Simulation summary

Calculations on Si: silicon with 4 O added and 1 Si removed, structure af684d with our DFT code (PBEsol) yield an energy from the start of -0.99 eV.
Calculations on tetragonal LaTaO<sub>2</sub>F<sub>4</sub> in I4/m with r2SCAN+rVV10 yield a net magnetic moment of 0.0 μB/atom.
With r2SCAN+D4, we obtain for Bi2O2S in Pnnm a net magnetic moment of 0.0 μB/atom.
Calculations on tetragonal Sr<sub>3</sub>MgAl<sub>8</sub> in P4/mmm with r2SCAN yield a density of 2.86 g/cm³, an energy above competing phases of 33 meV/atom, a cohesive energy of 3.22 eV/atom and a states at Fermi level of 0.37 per eV per atom.
Calculations on GaP:Cd ([Cd] = 2×10¹⁶ cm⁻³, ε = +0.6%) with VASP (r2SCAN) (remark: the next with an even envelope) yield a splitting to the next level of 35.2 meV.
With r2SCAN, we obtain for monoclinic KLiCdO<sub>2</sub> in C2/m a calculated band gap of 1.9 eV.
Calculations on hexagonal Li<sub>2</sub>O<sub>2</sub> in P6<sub>3</sub>/mmc (face: (0 0 1)) with r2SCAN, with faces that a learned potential relaxed and DFT didn't yield a formation energy of a 5 nm particle, from slabs that a learned potential relaxed and DFT didn't of -1.470 eV per atom.
Experiment gives Sc2O3 (Ia-3) a band gap of 5.7 eV. With HSE06, we obtain for rhombohedral Sc<sub>2</sub>O<sub>3</sub> in R-3c a calculated band gap of 6.0 eV.
As measured, Li2BeH4 (P21/c) has a volume of 8.76 Å³/atom (293 K, diffraction). Calculations on cubic Li<sub>2</sub>BeH<sub>4</sub> in Fd-3m with r2SCAN+rVV10 yield a volume of 7 Å³/atom.
Calculations on hydrogen in an interstitial position in hexagonal BAs in P6<sub>3</sub>mc with r2SCAN, against HSE06's band edges yield a defect's donor level, below the conduction-band bottom of 1.36 eV, an interstitial hydrogen's acceptor level above the valence-band top of 0.59 eV and a defect's deepest level, from the nearer band edge of 0.59 eV.
Calculations on a 10 µm thick 3C-GaN layer doped at 7 × 10¹⁵ cm⁻³ with PBE bands corrected to HSE06 with PBE electron-phonon scattering, in energy-diffusion and device equations yield a breakdown voltage of 1030 V and a peak field at breakdown of 1.69 MV/cm.
Calculations on the (100) surface of CeN in Fm-3m with r2SCAN yield a barrier to splitting gaseous H2 in r2SCAN of 0.17 eV, a barrier to splitting adsorbed H2 in r2SCAN of 0.24 eV, a transition-state energy for splitting H2 in r2SCAN of 0.17 eV, an adsorption energy of whole H2 in r2SCAN of -0.07 eV and an energy of H2's fragments side by side in r2SCAN of -0.12 eV.
Calculations on LaReSi in P4/nmm with r2SCAN yield a volume of 22 Å³/atom.
In experiments on the (110) surface of ZnS (F-43m), the ionisation energy is 7.5 eV ((110) face, photoemission). With r2SCAN+rVV10, we obtain for the (110) surface of zinc-blende ZnS in F-43m an ionization energy of 6.3 eV.
With our DFT code (r2SCAN), we obtain for GaAs with 10^18.5 zinc dopant atoms per cubic centimetre, synthesized at 900 °C with the anion share set to 0.66 (remark: in holes, at the solubility limit) a log10 of the doping limit per cm³ of 20.74.
Calculations on monoclinic Li<sub>6</sub>(SO<sub>4</sub>)<sub>2</sub>S in C2 (element: Li, temperature: 600, vacancies: 2) with PET-MAD, by classical dynamics yield a log10 of Li's tracer diffusion coefficient (or its upper limit) at 600 K with 2% of its sites empty, in dynamics under a universal potential of -5.62 cm²/s, a log10 of Li's ionic conductivity (or its upper limit) at 600 K with 2% of its sites empty, in dynamics under a universal potential of -0.50 S/cm and an activation energy of Li's diffusion with 2% of its sites empty, in dynamics under a universal potential of 0.49 eV.
Calculations on monoclinic NaNbB<sub>2</sub>O<sub>6</sub> in Cc with HSE06 yield a calculated least direct gap of 4.96 eV.
With PBEsol against the same mixture, we obtain for Ir2Si in Pnma (compare: mixture) an energy in PBEsol above the mixture of its competing phases of 32 meV per atom.
Calculations on tetragonal Tl<sub>3</sub>IBr<sub>2</sub> in P4/mmm with HSE06 with spin-orbit coupling yield a calculated band gap of 1.5 eV.
With r2SCAN, we obtain for monoclinic La<sub>2</sub>O<sub>2</sub>(CN<sub>2</sub>) in C2/m a net magnetic moment of 0.0 μB/atom.
With r2SCAN, we obtain for cubic Dy<sub>6</sub>Cu<sub>16</sub>Al<sub>7</sub> in Fm-3m a density of 7.91 g/cm³, an energy above competing phases of -2 meV/atom and a states at Fermi level of 0.47 per eV per atom.
Calculations on trigonal PbTa<sub>2</sub>O<sub>6</sub> in P-31m with r2SCAN yield a density of 8.44 g/cm³ and a cohesive energy of 6.71 eV/atom.
Calculations on the (11-20) surface plane of trigonal ZnGaON in P3m1 with r2SCAN yield an ionisation energy by the slab's functional of 6.11 eV and an electron affinity by the slab's functional of 4.40 eV.
Calculations on monoclinic BiZnO<sub>2</sub>Cl in P2<sub>1</sub>/m with r2SCAN+D4 yield a net magnetic moment of 0.0 μB/atom.
Calculations on monoclinic BaSnI<sub>4</sub> in C2/m with HSE06 yield a calculated least direct gap of 3.19 eV.
Calculations on the (110) surface plane of CsCl-type RhGa with RPBE yield an adsorption energy of C by RPBE of 3.38 eV, an adsorption energy of CH3 by RPBE of 1.04 eV and an adsorption energy of C less that of CH3 by RPBE of 2.34 eV.
With r2SCAN, we obtain for triclinic Ba<sub>2</sub>Ag<sub>10</sub>S<sub>7</sub> in P1 a volume of 22 Å³/atom.
Calculations on cubic Ce<sub>3</sub>In in Pm-3m with PBE yield a density of 7.84 g/cm³, an energy above competing phases of -31 meV/atom, a cohesive energy of 4.06 eV/atom and a states at Fermi level of 2.93 per eV per atom.
With r2SCAN, we obtain for helium in an interstitial position in tetragonal Nb<sub>5</sub>Si<sub>3</sub> in I4/mcm a binding energy of one added He atom of -3.52 eV, a volume that one added He atom takes up of 4.2 Å³ and a change of the cell's net moment with one He atom added of 0.00 μB.
Calculations on the (01-12) surface plane of trigonal BaGa<sub>2</sub>H<sub>2</sub> in P-3m1 with r2SCAN+rVV10 yield a surface energy of 1.0 J/m2.
Calculations on tetragonal LaPtInSn<sub>2</sub> in P4/nmm with r2SCAN yield a net magnetic moment of 0.0 μB/atom.
Calculations on RbKI in R3m with vdW-DF-cx yield a net magnetic moment of 0.0 μB/atom.